Calculated properties

At the GGA-PBEsol level, NaLi2Se8S (Imm2) shows a ΔEf of -0.38 eV/atom.
According to HSE12s, Nb2PdS4Se2 (C2/m) (uniaxial strain ε = +0.5% along [010]) has a near-Fermi-level density of states (DOS, window half-width ≈ 0.2 eV) of 0.137 states/eV per atom.
According to SOGGA, InGa2N2As (P3m1) has a near-Fermi-level density of states (DOS, window half-width ≈ 0.2 eV) of 0.121 states/eV per atom.
According to r²SCAN, Ba3Br5Cl (Amm2) has a ΔEf of -2.69 eV/atom.
According to GGA-PBEsol, ordered Sr0.5Ca0.5Sb2 (P-1) has a near-Fermi-level density of states (DOS, window half-width ≈ 0.4 eV) of 0.315 states/eV per atom, a VRH shear modulus G of 20.82 GPa, a Young's modulus E in the Hill approximation of 51.93 GPa, a highest Gamma-point phonon wavenumber of the calculated cell of 175.3 cm-1, a ΔH_mix relative to SrSb2 (P21/m) and CaSb2 (P21/m) of 9.140 meV per atom and a Poisson's ratio νH in the Hill approximation of 0.247.
According to PET-OMat-S (machine-learned potential), SrCu2SiS3Se (P1) (+1.6% biaxial strain in the (001) plane) has a mean atomic volume of 22.0 Å³/atom.
According to HSE06, SnCuP2 (I-42d) has a near-Fermi-level density of states (DOS, window half-width ≈ 0.2 eV) of 0.443 states/eV per atom.
At the SOGGA11 level, Rb2HgSe2 (I4/mmm) (on the lattice of K2HgSe2) shows a calculated minimum direct band gap of 2.483 eV.
According to PET-MAD-S 1.6 (machine-learned potential), GaIn3P3Sb (Pm) (remark: without LO-TO splitting) has an ω_max(Γ) of 322 cm-1.
According to rVV10, InGaAt6 (C2) has a mean atomic volume of 41.5 Å³/atom.
According to GGA-PBEsol, L10 PtV has a bulk modulus B of 272 GPa.
At the PET-OMat-S (machine-learned potential) level, MoNiO3 (R-3) (biaxially strained by -1% in the (0001) plane) (remark: doubtful: it relaxed to a cell whose proportions differ from the given one's by over 8%) shows a mean atomic volume of 11.2 Å³/atom.
According to r²SCAN, Cd2NaCsSb2 (P-3m1) has a ΔEf of -0.48 eV/atom.
At the SCAN+rVV10 level, ordered Sn0.125Si0.875 (Cmm2) shows a ΔEf of 0.18 eV/atom.
According to PBEsol+SOC, Ag3Ir (Cmmm) (at the lattice parameters of IrRh3) has a near-Fermi-level density of states (DOS, window half-width ≈ 0.2 eV) of 0.552 states/eV per atom and an average vF of 4.562 10⁵ m/s.
At the r²SCAN+rVV10 level, Sc4SeS3Cl4 (Fmm2) (remark: doubtful) shows a directionally averaged hole effective mass (harmonic mean) of 0.632 mₑ.
According to GGA-PBEsol, GaGe5 (P-6m2) has a near-Fermi-level density of states (DOS, window half-width ≈ 0.2 eV) of 0.450 states/eV per atom, a polarization-averaged intraband plasma energy of 11.17 eV, an in-plane Drude plasma frequency of 11.44 eV, a Drude plasma energy ħω_p along the c axis of 10.62 eV, a bulk resistivity × MFP, directional mean of 5.558 10⁻¹⁶ Ω m² and a resistivity–mean free path product in the basal plane of 5.297 10⁻¹⁶ Ω m².
At the GGA-PBEsol level, Co2LaB2 (I4/mmm) (at 3 GPa) shows a resistivity ρ at 300 K of 19.1 micro-ohm cm. In the lab, Co2LaB2 (I4/mmm) at ambient pressure shows a resistivity of 70 μΩ cm (polycrystal, 300 K, DC four-probe).
At the HSE06 level, hcp Al (P63/mmc) (-1.6% uniaxial strain along [0001]) shows a lowest q = 0 optical phonon frequency ν_opt (minus sign if imaginary) of 150.9 cm-1.
According to r²SCAN+D3(BJ), RhNaF6 (R-3) (biaxially strained by -0.8% in the (0001) plane) has a calculated bandgap of 0.00 eV.
According to PBEsol+SOC, WFeCoSi (F-43m) (on the lattice of NbFeCoSi) has a net magnetic moment μ of 0.62 μ_B/atom.
At the AM05 level, ordered Si0.25Ge0.75C (P-43m) shows a calculated bandgap of 1.66 eV.
At the r²SCAN level, AuSrAs (Cmcm) shows an a-axis length of 4.491 Å, a cell parameter along the b axis of 7.766 Å, a c-axis length of 8.524 Å, a density of 8.032 g cm⁻³, an average nearest-neighbour interatomic distance of 2.844 Å and a mean nearest-neighbour (NN) distance of strontium for a coordination number of 12 of 3.355 Å.
At the PET-OMAD-S (machine-learned potential) level, ordered TaSi0.5Ge0.5 (Amm2) shows a lowest q = 0 optical phonon frequency ν_opt (minus sign if imaginary) of 89.22 cm-1.
According to GGA-PBEsol, WHfCrN3 (P3m1) has a bulk modulus B of 326 GPa.
According to rVV10, ordered ZrSe0.5S0.5 (Imma) has a near-Fermi-level density of states (DOS, window half-width ≈ 0.2 eV) of 0.750 states/eV per atom.
According to SevenNet-l3i5 (machine-learned potential), Au2Cu3In (P-6m2) has a lowest q = 0 optical phonon frequency ν_opt (minus sign if imaginary) of 28.76 cm-1.
According to GGA-PBEsol, SnNi6Sb (P-6m2) has a mean atomic volume of 12.4 Å³/atom.
According to GGA-PBEsol, Tl2CdSiSe4 (I-42m) has an electron band mass of 0.36 mₑ.
According to optB88-vdW, Ag2B2Te3Se (C2) (remark: doubtful: it includes the strain energy of another functional's geometry) has a ΔH_mix relative to AgBSe2 (I-42d) and AgBTe2 (I-42d) of 7.365 meV per atom.
At the GGA-PBEsol level, CsRbAs2F8 (C2) shows a ΔEf of -2.42 eV/atom.
According to optB88-vdW, MoCs2OF5 (I4mm) has a net magnetic moment μ of 0.11 μ_B/atom.